First-principles data

[PET-OMAD-S (machine-learned potential)] Cs2CuAlBr6 (P4/mmm, no. 123): volume = 28.8 Å³/atom
[GFN1-xTB (tight binding)] spinel ZnGa2O4 (Fd-3m), +1.2% uniaxial strain along [111]: volume = 11.8 Å³/atom
[r2SCAN+D3(BJ)] ordered AlTe0.5Se0.375S0.125 (P3m1, no. 156), (0001) biaxial strain, ε = -1.2%: volume = 27.0 Å³/atom
[MACE-MPA-0 (machine-learned potential)] K5Sr2P3 (Fmmm, no. 69): volume = 33.0 Å³/atom
[PET-OMat-S (machine-learned potential)] TaNb2N3 (P-6m2), +1.5% biaxial strain in the (0001) plane: volume = 11.3 Å³/atom
[PBEsol+D3(BJ)] rocksalt AlN, (001) biaxial strain, ε = -2%: volume = 8.0 Å³/atom; vs experiment: unstrained AlN (P63mc): volume = 10.43 Å³/atom (diffraction)
[SevenNet-0 (machine-learned potential)] PtPdSi2 (Pmc21, no. 26), (001) biaxial strain, ε = -2%: volume = 15.1 Å³/atom
[PET-OMat-S+D3(BJ) (machine-learned potential)] ceria (CeO2) (Fm-3m), -1% biaxial strain in the (001) plane: volume = 13.2 Å³/atom; vs experiment: unstrained CeO2 (Fm-3m): volume = 13.20 Å³/atom (diffraction)
[PBEsol] Cd4Hg2SeS5 (P3m1, no. 156), (11-20) biaxial strain, ε = +3%: volume = 26.2 Å³/atom
[PBE] InBAlN3 (P21): volume = 10.2 Å³/atom
[PET-OMat-S+D3(BJ) (machine-learned potential)] ordered Mg0.125Zn0.875O (Cm, no. 8): volume = 12.1 Å³/atom
[EAM (force field)] TiTaAl6 (Cmmm), +3% biaxial strain in the (010) plane (remark: doubtful: it relaxed to a cell whose proportions differ from the given one's by over 8%): volume = 17.0 Å³/atom
[PBEsol] Ga4PBi2Sb (I-42m), +3% uniaxial strain along [001]: volume = 27.8 Å³/atom
[MACE-MPA-0 (machine-learned potential)] Al2GaAs3 (Imm2, no. 44): volume = 23.5 Å³/atom
[PBE+D3(BJ)] 3R-MoS2 (R3m), -0.75% biaxial strain in the (0001) plane: volume = 17.0 Å³/atom; vs experiment: unstrained MoS2 (R3m): volume = 17.68 Å³/atom (diffraction)
[PBE] V6SnSb (Pm-3, no. 200), (110) biaxial strain, ε = -1%: volume = 15.0 Å³/atom
[SevenNet-l3i5 (machine-learned potential)] Ga2AlN3 (I-4m2): volume = 11.4 Å³/atom
[r2SCAN+rVV10] CaZnGeAs2 (P-6m2, no. 187): volume = 24.9 Å³/atom
[r2SCAN] K3TaBi2O9 (P4/mmm, no. 123): volume = 14.0 Å³/atom
[PET-OMAD-S (machine-learned potential)] tetragonal scheelite BiVO4 (I41/a): volume = 12.6 Å³/atom; vs experiment: BiVO4 (Pbcn): volume = 13.44 Å³/atom (diffraction)
[MACE-MPA-0 (machine-learned potential)] MgSiN2 (P-6m2): volume = 10.4 Å³/atom
[MACE-MPA-0 (machine-learned potential)] TiWO5 (Pmn21, no. 31): volume = 13.7 Å³/atom
[PET-MAD-S 1.6 (machine-learned potential)] NaMoO3 (R-3c), started as R-3c: volume = 11.4 Å³/atom
[revPBE+D3(BJ)] Na2CO3 (C2/m, no. 12), (100) biaxial strain, ε = +3.6%: volume = 12.0 Å³/atom; vs experiment: unstrained Na2CO3 (C2/m): volume = 11.52 Å³/atom (diffraction)
[PBEsol] GdGaAl2O6 (Cm): volume = 11.6 Å³/atom
[PBEsol] hcp Pt: volume = 15.1 Å³/atom; vs experiment: Pt (Fm-3m): volume = 15.08 Å³/atom (diffraction)
[PBEsol] Zr3N2 (R-3c, no. 167), (10-10) biaxial strain, ε = -1.5%: volume = 13.8 Å³/atom
[PBEsol] HgBa2CuO4 (P4/mmm, no. 123), uniaxial strain ∥ [100]: +1.5%: volume = 18.0 Å³/atom
[SevenNet-0 (machine-learned potential)] Hf6C5 (C2/m, no. 12): volume = 13.8 Å³/atom
[PW91] In3P2As (Imm2, no. 44): volume = 27.9 Å³/atom
[PBE] Li7Ag2N3 (R-3m, no. 166): volume = 11.8 Å³/atom
[r2SCAN+D3(BJ)] TiPtSe4 (P2/m, no. 10), under 2 GPa pressure: volume = 20.8 Å³/atom